Computed values

formula; space group; theory; remark; result; measured
Co2AlO4; Imma, no. 74; r²SCAN; -; "largest atomic moment 2.40 μB; magnetisation 0.00 T; lead of parallel spins over the best other order -22 meV per magnetic atom"; -
manganese metagermanate ilmenite; -; r2SCAN+rVV10; -; "largest atomic moment 4.09 μB; magnetisation 0.00 T; lead of parallel spins over the best other order -61 meV per magnetic atom"; ordered moment 4.6 μB (for Mn, at 4.2 K, by neutron diffraction, on a powder)
Gd12Ta3AsO28; C2/m, no. 12; r²SCAN; the magnetic order is undecided; "largest atomic moment 6.87 μB; magnetisation 0.55 T; lead of parallel spins over the best other order -3 meV per magnetic atom"; -
NiGeO3; R-3; r²SCAN; -; "largest atomic moment 1.65 μB; magnetisation 0.00 T; lead of parallel spins over the best other order -4 meV per magnetic atom"; -
MnTi2O6; P4_2/mnm, no. 136; r2SCAN+U; -; "largest atomic moment 2.59 μB; magnetisation 0.00 T; lead of parallel spins over the best other order -3 meV per magnetic atom"; -
Bi2RuO6; P42/mnm; r²SCAN; -; "largest atomic moment 1.20 μB; magnetisation 0.00 T; size of the spin polarisation at Fermi level 0.00 %; lead of parallel spins over the best other order -14 meV per magnetic atom"; -
Tc6Co5Ga; Pmma, no. 51; r²SCAN; the magnetic order is undecided; "largest atomic moment 1.46 μB; magnetisation 0.00 T; size of the spin polarisation at Fermi level 0.00 %"; -
SnVO4; Cmmm; r²SCAN; -; "largest atomic moment 0.82 μB; magnetisation 0.18 T; lead of parallel spins over the best other order 2 meV per magnetic atom"; -
D022 VPd3; I4/mmm; r²SCAN; -; "largest atomic moment 1.61 μB; magnetisation 0.00 T; size of the spin polarisation at Fermi level 0.00 %; lead of parallel spins over the best other order -80 meV per magnetic atom"; -
Ba2Cu2Al; R-3m, no. 166; r²SCAN; the magnetic order is undecided; "largest atomic moment 0.02 μB; magnetisation 0.02 T; size of the spin polarisation at Fermi level 5 %"; -
Gd3Bi2O8; Cm, no. 8; r²SCAN; -; "largest atomic moment 6.87 μB; magnetisation 0.00 T; lead of parallel spins over the best other order -4 meV per magnetic atom"; -
Zn2Ni11O13; Immm; r2SCAN+U; -; "largest atomic moment 1.67 μB; magnetisation 0.00 T; lead of parallel spins over the best other order -95 meV per magnetic atom"; -
spinel Ni2CoO4; Fd-3m; r²SCAN; -; "largest atomic moment 2.69 μB; magnetisation 0.17 T; size of the spin polarisation at Fermi level 100 %; lead of parallel spins over the best other order -236 meV per magnetic atom"; -
Fe11Si5; Pm-3m; r²SCAN; the magnetic order is undecided; "largest atomic moment 2.81 μB; magnetisation 1.09 T; size of the spin polarisation at Fermi level 39 %; lead of parallel spins over the best other order 15 meV per magnetic atom"; -
MnPd2Cu5; Pbam, no. 55; r²SCAN; -; "largest atomic moment 4.03 μB; magnetisation 0.00 T; size of the spin polarisation at Fermi level 0.00 %; lead of parallel spins over the best other order -37 meV per magnetic atom"; -
V4W3Al; Pmmm; r²SCAN; the magnetic order is undecided; "largest atomic moment 0.37 μB; magnetisation 0.00 T; size of the spin polarisation at Fermi level 0.00 %; lead of parallel spins over the best other order -1 meV per magnetic atom"; -